Computed values

When trigonal InAl2As3 (P3m1, No. 156) (under biaxial strain of -3% in the (0001) plane) is calculated with MACE-MPA-0 (machine-learned potential), the atomic volume is 24 Å³/atom.
When orthorhombic GeSi5C2 (Pmm2, No. 25) is calculated with DFT-PBE, the atomic volume is 15 Å³/atom.
When Ga2AsBi (P-4m2) (at 0.5 GPa) is calculated with DFT-PBEsol, the atomic volume is 22 Å³/atom.
When Cd2STe (R3m) is calculated with Stillinger-Weber (force field), the atomic volume is 29 Å³/atom.
When trigonal TaSiC2 (P3m1, No. 156) is calculated with DFT-PBE, the atomic volume is 12 Å³/atom.
We ran DFT-PBE on Ti2HfCN2 (P3m1) (-4.5% biaxial strain in the (11-20) plane) and found that its atomic volume is 10 Å³/atom.
When orthorhombic Ti3Co2Ni2Si5 (Pmm2, No. 25) (under biaxial strain of +3% in the (001) plane) is calculated with MACE-MPA-0 (machine-learned potential), the atomic volume is 15 Å³/atom.
When tetragonal Tl2Te5 (I4/m, No. 87) is calculated with DFT (LDA), the atomic volume is 33 Å³/atom.
When LiYSe2 (R-3m) is calculated with MACE-MPA-0 (machine-learned potential), the atomic volume is 23 Å³/atom.
We ran PET-OMat-S (machine-learned potential) on orthorhombic Ga6PNAs4 (Pmm2, No. 25) and found that its atomic volume is 21 Å³/atom.
We ran DFT-PBE on Fe2Ni (I4/mmm) (+1.6% biaxial strain in the (001) plane) and found that its atomic volume is 12 Å³/atom.
When trigonal WMoSSe3 (P3m1, No. 156) is calculated with rev-vdW-DF2, the atomic volume is 20 Å³/atom.
Experimentally, CaZrO3 (Pm-3m) has a volume of 12.99 Å³/atom (diffraction). We ran DFT (LDA) on cubic CaZrO3 (Pm-3m) and found that its atomic volume is 13 Å³/atom.
When cubic Ga4As3N (P-43m, No. 215) is calculated with GFN1-xTB (tight binding), the atomic volume is 21 Å³/atom.
When CoPt3Ni4Si8 (Cm) (-1% uniaxial strain along [001]) is calculated with DFT-PBEsol, the atomic volume is 13 Å³/atom.
As measured, Sb2Te3 (R-3m) has a volume of 31.97 Å³/atom (302 K, diffraction). We ran r²SCAN+D3(BJ) on rhombohedral Sb2Te3 (R-3m, No. 166) and found that its atomic volume is 33 Å³/atom.
When trigonal ZrNb4VN6 (P3m1, No. 156) (at p = 8 GPa) is calculated with PET-OMat-S (machine-learned potential), the atomic volume is 11 Å³/atom.
When TaSi3C4 (P3m1) is calculated with GFN1-xTB (tight binding), the atomic volume is 12 Å³/atom.
When orthorhombic Ti4SiGe3 (Pmm2, No. 25) is calculated with DFT-PBE, the atomic volume is 18 Å³/atom.
In the lab, unstrained SiO2 (P6222) shows a volume of 13.23 Å³/atom (diffraction). We ran DFT-r2SCAN on β-quartz SiO2 (+0.5% strain applied along the [0001] axis) and found that its atomic volume is 14 Å³/atom.
We ran GFN1-xTB (tight binding) on trigonal GaAlAs2 (P3m1, No. 156) (P3m1-type order, 50% pairs of dissimilar atoms) and found that its atomic volume is 23 Å³/atom.
Experimentally, unstrained Ga2O3 (C2/m) has a volume of 10.44 Å³/atom (273 K, diffraction). When β-Ga2O3 (C2/m, No. 12) (+1% strain applied along the [010] axis) is calculated with DFT-PBEsol, the atomic volume is 11 Å³/atom.
We ran GFN1-xTB (tight binding) on tetragonal In5PAs4 (I-4m2, No. 119) (under biaxial strain of +4.5% in the (001) plane) and found that its atomic volume is 28 Å³/atom.
In the lab, PtSb (P63/mmc) shows a volume of 20.10 Å³/atom (diffraction). We ran DFT-PBEsol on NiAs-type PtSb and found that its atomic volume is 21 Å³/atom.